1. CaIn intermetallic (Pm-3m, cubic), -1% strain applied along the [111] axis: PW91 DOS within ~0.2 eV of E_F 0.488 states/eV per atom, Fermi-surface average of v_F 8.921 10⁵ m/s, ΔE vs. the undeformed cell 0.702 meV atom⁻¹, uniaxial stress σ (positive in tension) -0.788 GPa
2. In5NP3As (Cc, monoclinic), Cc configuration, 47% heteroatomic pairs: PBEsol (remark: doubtful: it includes the strain energy of another functional's geometry) E_f -0.09 eV atom⁻¹
3. titanium dioxide-B, -2% strain applied along the [010] axis: PBEsol ΔE vs. the undeformed cell 3.821 meV atom⁻¹, uniaxial stress σ (positive in tension) -4.879 GPa
4. silver sulfide (Ag4S3) (R-3m, rhombohedral), in the Ag4Se3 lattice: WC computed bandgap 0.00 eV
5. spinel zirconium(IV) nitride: TPSS average volume per atom 13.7 Å3/atom [experiment: Zr3N4 (I-43d): volume 10.94 Å³/atom (diffraction)]
6. trirutile Al2TeO6: MACE-MPA-0 (machine-learned potential) average volume per atom 9.9 Å3/atom
7. bismuth aluminum hydride (BiAlH6) (Fm-3m, cubic): SCAN DOS within ~0.2 eV of E_F 0.084 states/eV per atom
8. magnesium zinc oxide (Mg3Zn4O7) (R3m, rhombohedral): MACE-MPA-0 (machine-learned potential) E_f -2.07 eV atom⁻¹